Q: What does DFT (PBEsol) give for orthorhombic Au$_3$Y in Pmmn?
A: The density of states N(E) averaged over approximately E$_F$ ± 0.2 eV is 0.315 states/eV per atom.

Task: estimate the DFT-LDA result for Fe13Ir3 in P4/mmm (remark: doubtful: it includes the strain energy of another functional's geometry).
Answer: formation energy 0.1 eV per atom

Task: estimate the r²SCAN+SOC result for monoclinic C$_5$OZr$_6$ in C2/m.
Answer: density of states N(E) averaged over approximately E$_F$ ± 0.4 eV 0.207 states/eV per atom

Task: estimate the rVV10 result for monoclinic Pt$_3$S$_3$Se$_5$V in Cm.
Answer: formation energy -0.4 eV per atom

Q: What does HSE06 hybrid DFT give for tetragonal Ag$_3$Mg$_4$(100) in I4/mmm (6.6 Å thick)?
A: The calculated energy gap is 0.0 eV.

Task: estimate the DFT (PBEsol) result for orthorhombic Mg$_2$Ni$_2$Sc$_3$(110) in Cmmm (10.8 Å thick).
Answer: surface energy σ 1.4 J m-2

Task: estimate the mBEEF result for a sheet of CdI2 in P-3m1 (3 layers).
Answer: IP 6.9 eV

Q: What does HSE06 hybrid DFT give for a copper-on-rhodium substitution in tetragonal Ir$_3$Rh$_2$ in I4/mmm (1 out of 10)?
A: The density of states N(E) averaged over approximately E$_F$ ± 0.4 eV is 0.778 states/eV per atom.

Task: estimate the SevenNet-0 (machine-learned potential) result for the (11-20) surface of Hf2CBi in P63/mmc (8.5 Å film).
Answer: surface energy σ 1.4 J m-2

Q: What does HISS give for hexagonal N$_4$NbTiZr$_2$ in P$\bar{6}$m2?
A: The density of states N(E) averaged over approximately E$_F$ ± 0.4 eV is 0.295 states/eV per atom.

Task: estimate the DFT (PBEsol) result for monoclinic B$_2$CoPt in C2/m.
Answer: B$_0$ 301 GPa

Q: What does r2SCAN meta-GGA give for Ag substituting for Co in Co2HfSi2 in I4/mmm (1 in 10)?
A: The unit-cell parameter a is 3.721 Å, the length of lattice vector c is 9.684 Å, the average nearest-neighbor distance at the 4-coordinate dopant site is 2.385 Å and the relative change in mean atomic volume is 2.631 %.

Q: What does SevenNet-l3i5 (machine-learned potential) give for tetragonal Au$_8$Sn in I4/mmm?
A: The V/N is 19 Å3/atom.

Q: What does DFT (PBEsol) give for orthorhombic LaPdZn in Pnma?
A: The B$_0$ is 84 GPa.

Task: estimate the DFT (PBEsol) result for tetragonal AgZr$_5$(101) in P4/mmm (12.2 Å thick).
Answer: surface energy σ 1.9 J m-2

Q: What does optPBE-vdW give for the (110) surface of HfRhCuAl in F-43m (6.6 Å film)?
A: The work function is 4.2 eV.

Q: What does mBEEF give for orthorhombic AsNi$_2$Sn(001) in Pmmn (19.5 Å thick) (remark: doubtful: it includes the strain energy of another functional's geometry)?
A: The surface energy σ is 1.1 J m-2.

Task: estimate the rVV10 result for monoclinic PtSe$_8$SnV$_2$ in C2/m (remark: without LO-TO splitting).
Answer: highest Γ-point phonon frequency 230 cm^-1

Q: What does r²SCAN-L give for a neutral B interstitial in Ca3YAl8 in P3m1 (36-atom cell)?
A: The density of states N(E) averaged over approximately E$_F$ ± 0.4 eV is 0.465 states/eV per atom.

Task: estimate the r2SCAN meta-GGA result for monoclinic AuCu$_3$Pd in Cm.
Answer: mean nearest-neighbour (NN) distance of copper for a coordination number of 12 2.670 Å and mean nearest-neighbour (NN) distance of gold for a coordination number of 12 2.686 Å

Q: What does r2SCAN meta-GGA give for hexagonal BFeTa in P$\bar{6}$2m?
A: The density of states N(E) averaged over approximately E$_F$ ± 0.2 eV is 0.602 states/eV per atom.

Q: What does rVV10 give for tetragonal Cu$_2$Si$_2$U in I4/mmm?
A: The density of states N(E) averaged over approximately E$_F$ ± 0.4 eV is 1.089 states/eV per atom, the near-E$_F$ spin polarization is 67.47 % and the largest atomic spin magnetic moment is 2.096 μ_B.
When it is measured, the ordered moment is 2 μB (for U, neutron powder diffraction).

Task: estimate the HSE06 hybrid DFT result for Ga substituting for Cd (site 1 of 3) in Cd3ZnSe2Te2 in Pmm2 (1 in 12).
Answer: calculated largest energy gap near the Fermi level 1.081 eV and calculated E$_{gap}$ (HOMO-LUMO) 0.000 eV

Q: What does r2SCAN meta-GGA give for neutral antisite cadmium on the mercury sublattice (site 3 of 3) in orthorhombic CdHg$_6$MgSe$_8$ in Amm2 (calculated in a cell of 32 atoms)?
A: The mean radial shift ⟨Δr⟩ of the defect's first neighbours (negative if inward) is -0.018 Å and the maximum host-atom displacement Δr$_{max}$ is 0.020 Å.

Task: estimate the DFT-LDA result for the (11-20) surface of CdAl4As4Se in R3m (4.0 Å film).
Answer: electron affinity (EA) 3.8 eV

Q: What does PET-OMAD-S (machine-learned potential) give for orthorhombic Ir$_2$Mo$_5$VZr$_4$ in Amm2?
A: The shear sound speed (polycrystalline) is 2.409 km/s and the Debye temperature derived from elastic moduli is 313.3 K.

Task: estimate the BEEF-vdW result for an antimony-on-tellurium substitution (next to 1 Be) in monoclinic BeCd$_4$Te$_5$ in Cm (1 out of 15) (remark: doubtful: it includes the strain energy of another functional's geometry).
Answer: substitution energy 1.5 eV

Task: estimate the GLLB-SC result for a sheet of ScPS4 in P-1 (1 layer).
Answer: directional harmonic mean hole mass ⟨1/m$_h$*⟩⁻¹ 1.667 m_e

Task: estimate the rVV10 result for a 2D slab of rhombohedral SSb$_2$Se$_2$ in R3m (thickness of 3 layers) (remark: doubtful).
Answer: IP 6.0 eV

Q: What does HSE06 hybrid DFT give for NaCl-type indium monoselenide(001) (11.6 Å thick) (remark: doubtful)?
A: The work function is 4.2 eV.
Experimentally, InSe (R3m) has a work function of 4.5 eV ((001) face, XPS secondary-electron cutoff).

Task: estimate the r²SCAN+SOC result for a bismuth-on-antimony substitution in trigonal AuInNi$_2$Sb in P3m1 (1 out of 6).
Answer: substitution energy 1.0 eV

Task: estimate the r2SCAN meta-GGA result for a neutral carbon vacancy defect (next to 6 Hf) in trigonal C$_2$Hf$_3$Sn$_2$Zr in P3m1 (calculated in a cell of 32 atoms).
Answer: mean radial shift ⟨Δr⟩ of the defect's first neighbours (negative if inward) 0.061 Å and maximum host-atom displacement Δr$_{max}$ 0.063 Å